{"compound": "Y2Cd14Ga3", "space_group": "R-3m", "method": "DFT-PBEsol", "B0 [GPa]": 66}
{"compound": "GaO(OH)", "space_group": "R3m", "measured": "GaO(OH) (Pnma): volume 8.22 Å³/atom (293 K, diffraction)", "method": "DFT-r2SCAN", "volume per atom [Å³ per atom]": 8.8}
{"compound": "LaPtAl3", "space_group": "I4mm", "system": "(101) facet", "method": "DFT-r2SCAN", "specific surface energy [J m⁻²]": 1.47}
{"compound": "Nb5Si3", "space_group": "I4/mcm", "method": "linear response in r2SCAN", "electron-phonon coupling constant": 0.49}
{"compound": "HgMo3S6", "space_group": "P6322", "system": "temperature: 900, bands: hse06, carriers: holes, doping: 19", "method": "AMSET without the carriers' screening of phonons (r2SCAN's bands fitted to HSE06's, with spin-orbit coupling)", "intrinsic hole–polar-phonon scattering rate at 900 K [per ps]": 9.5, "Seebeck coefficient calculated with AMSET at 900 K and a hole concentration of 10¹⁹ cm⁻³ [μV/K]": 393}
{"compound": "Cu3Si", "space_group": "I4/mmm", "measured": "Cu3Si (phase not stated): formation enthalpy -13.6 kJ/mol", "method": "DFT-PBEsol", "ΔHf [eV per atom]": -0.10}
{"compound": "K10Ge(PO4)4", "space_group": "P1", "method": "DFT-r2SCAN", "ΔHf [eV per atom]": -2.34}
{"compound": "V3SbO10", "space_group": "P1", "method": "r2SCAN+rVV10", "density [g/cm^3]": 4.93, "atomization energy per atom [eV per atom]": 5.53}
{"compound": "Fe2TiO5", "space_group": "Cmcm", "measured": "volume 11.32 Å³/atom (diffraction)", "method": "r2SCAN+U", "volume per atom [Å³ per atom]": 11.5}
{"compound": "PrWN3", "space_group": "Pna21", "method": "r2SCANh", "density [g/cm^3]": 9.56, "decomposition energy (negative if stable) [meV/atom]": -47}
{"compound": "Zr2CN", "space_group": "P4/mmm", "method": "G₀W₀@r2SCAN", "τe at 2 eV (G₀W₀) [fs]": 10.0, "inelastic mean free path of electrons at 2 eV from one-shot GW [nm]": 8.8, "inelastic mean free path of electrons at 5 eV from one-shot GW [nm]": 1.3, "G0W0 hole lifetime at 2 eV [fs]": 17.3, "inelastic mean free path (IMFP) of 2 eV holes from G₀W₀ [nm]": 10.2}
{"compound": "Ag3Cu8AuO6", "space_group": "C2/m", "method": "r2SCAN+U", "lattice thermal conductivity along the a axis at 300 K from the Boltzmann transport equation with r2SCAN+U [W/m-K]": 1.34, "r2SCAN+U phonon thermal conductivity in the b direction at 300 K from the Boltzmann transport equation [W/m-K]": 1.15, "phonon thermal conductivity in the c direction at 300 K from the BTE with r2SCAN+U force constants [W/m-K]": 0.94, "r2SCAN+U Boltzmann-transport lattice thermal conductivity κl along the highest-κ direction at 300 K [W/m-K]": 1.35, "phonon mean free path at 50% cumulative lattice thermal conductivity at 300 K (BTE, r2SCAN+U) [nm]": 2.4, "average κL at 300 K without isotope scattering (r2SCAN+U, phonon BTE) [W/m-K]": 1.15}
{"compound": "Mg2Ta2V2O9", "space_group": "P-3c1", "method": "DFT-r2SCAN", "volume per atom [Å³ per atom]": 10.8}
{"compound": "DyMg7", "space_group": "I4/mmm", "method": "DFT-r2SCAN", "B0 [GPa]": 41}
{"compound": "GaAlBi2", "space_group": "P-4m2", "system": "(100) surface", "method": "DFT-r2SCAN", "specific surface energy [J m⁻²]": 0.44}
{"compound": "LaY3BiTe3", "space_group": "Pm-3m", "method": "r2SCAN, from the optical spectrum", "free-carrier plasma energy [eV]": 4.59}